Simulation summary

* GaB4N5 [R3m, No. 160]: SevenNet-0 (machine-learned potential) volume 6.9 Å³ per atom
* rutile WO2 [P42/mnm]: DFT (PBE) volume 11.2 Å³ per atom [measured: WO2 (P21/c): volume 11.09 Å³/atom (diffraction)]